First-principles data

When trigonal ZrSiC2 (space group P3m1) is calculated with PBEsol, the calculated minimum vertical band gap is 0.733 eV.
We ran HSE06@PBE on MoSeTe (space group R3m) (+1% biaxial strain in the (0001) plane) and found that its calculated minimum vertical band gap is 1.686 eV.
We ran PBEsol on orthorhombic BaPbSn2O6 (space group Pmm2) (+2% equibiaxial strain in (100), other strain components zero) and found that its calculated minimum vertical band gap is 0.773 eV.
We ran PBE0 on cubic SrTiO3 (space group Pm-3m) (Pmmm initial structure) and found that its calculated minimum vertical band gap is 4.532 eV. When it is measured, the smallest direct gap is 3.77 eV (cubic perovskite, single crystal, 300 K, spectroscopic ellipsometry).
We ran AM05 on hexagonal BN (space group P6_3/mmc) and found that its calculated minimum vertical band gap is 5.336 eV. When BN (hexagonal (layered), P63/mmc) is measured, the smallest direct gap is 6.42 eV (film, 300 K, photocurrent excitation spectroscopy).
When orthorhombic BPO4 (space group I222) (under uniaxial strain of +3% in the [100] direction) is calculated with HSE06@PBE, the calculated minimum vertical band gap is 8.049 eV.
We ran HSE06@PBE on a 2D sheet of WMoTe4 (biaxially strained in plane by +1.2%) and found that its calculated minimum vertical band gap is 1.439 eV.
We ran LDA on a sheet of GeSb2SeTe3 (-1.5% biaxial strain in its plane) and found that its calculated minimum vertical band gap is 0.574 eV.
When tetragonal Hf2PbSiO8 (space group I-4m2) is calculated with mBJ, the calculated minimum vertical band gap is 3.500 eV.
When monoclinic ScAlN2 (space group Cm) (in the InAlN2 lattice) is calculated with PBEsol, the calculated minimum vertical band gap is 3.329 eV.
We ran r²SCAN on rhombohedral Ge3SiO8 (space group R-3) (-3% equibiaxial strain in (10-10), other strain components zero) and found that its calculated minimum vertical band gap is 3.258 eV.
When hexagonal W3MoS8 (space group P-6m2) (ε_biax = -4.5% in the (0001) plane) is calculated with GFN1-xTB (tight binding), the calculated minimum vertical band gap is 1.771 eV. In the lab, Mo0.25W0.75S2 (alloy, P63/mmc) shows a band gap of 2.27 eV (1 layer, 300 K, scanning tunnelling spectroscopy).
When antifluorite Mg2Ge is calculated with GW (G0W0@PBE), the calculated minimum vertical band gap is 1.623 eV. In experiments on it, the smallest direct gap is 1.64 eV.
When zinc-blende ZnS (space group F-43m) (+1% biaxial strain in the (001) plane) is calculated with HSE06@PBE, the calculated minimum vertical band gap is 3.306 eV. Experiment gives unstrained ZnS (β, F-43m) a band gap of 3.6 eV (0 K).
When CuAu-ordered Ga2PAs is calculated with r²SCAN, the calculated minimum vertical band gap is 1.535 eV. When GaP0.5As0.5 (alloy, F-43m) is measured, the smallest direct gap is 2.04 eV (polycrystal, 1e+17 carriers per cm³, 300 K, electroreflectance).
When tetragonal Cd2SeTe (space group P-4m2) (ε_biax = -0.8% in the (001) plane) is calculated with mBJ, the calculated minimum vertical band gap is 1.662 eV.
When trigonal In6P5As (space group P3m1) is calculated with r²SCAN+rVV10, the calculated minimum vertical band gap is 0.587 eV.
When orthorhombic WMo3S8 (space group Pmm2) (ε_biax = +2% in the (010) plane) is calculated with PBE, the calculated minimum vertical band gap is 1.214 eV.
We ran PBE on cubic CaTiO3 (remark: doubtful) and found that its calculated minimum vertical band gap is 2.323 eV. Experiment gives CaTiO3 (orthorhombic perovskite, Pnma) a smallest direct gap of 3.5 eV (Gamma-Gamma, approximate).
When tetragonal ScInN2 (space group P4/mmm) (under uniaxial strain of +0.5% in the [110] direction) is calculated with GW (G0W0@PBE), the calculated minimum vertical band gap is 1.206 eV.
When monoclinic In2Si2O7 (space group C2/m) is calculated with PBEsol, the calculated minimum vertical band gap is 2.618 eV.
We ran HSE06@PBE on monoclinic Zn6STe5 (space group Cm) and found that its calculated minimum vertical band gap is 1.540 eV.
We ran HSE06+D3(BJ)-ATM on Ba2ZrTiO6 (space group Amm2) and found that its calculated minimum vertical band gap is 4.707 eV.
When tetragonal GaAlN2 (space group P4/mmm) (ε_biax = +0.8% in the (001) plane) is calculated with PBE0@PBE, the calculated minimum vertical band gap is 3.958 eV.
We ran r²SCAN on monoclinic InSc5N6 (space group Cm) (in the InGa5N6 lattice) (remark: doubtful: a control may not isolate what it is meant to, or may not be quite as described) and found that its calculated minimum vertical band gap is 0.754 eV.
When tetragonal BeZn4Te5 (space group I-4m2) is calculated with vdW-DF-cx, the calculated minimum vertical band gap is 1.349 eV.
We ran revPBE on tetragonal ZnSn3O4 (space group P4mm) and found that its calculated minimum vertical band gap is 1.694 eV.
We ran HSE06@PBE on cubic Li8SeS3 (space group Pm-3m) and found that its calculated minimum vertical band gap is 3.993 eV.
We ran PBE0 on Cs2PtCl3F3 (space group Fmm2) and found that its calculated minimum vertical band gap is 4.323 eV.
We ran HSE06@PBE on MgHgW2O8 (space group P2) and found that its calculated minimum vertical band gap is 4.236 eV.
We ran PBE0@PBE on a 2D sheet of WMoS4 and found that its calculated minimum vertical band gap is 2.971 eV.
We ran PBEsol0 on WMoSe2Te2 (space group P-6m2) (+1.2% biaxial strain in the (0001) plane) and found that its calculated minimum vertical band gap is 1.835 eV.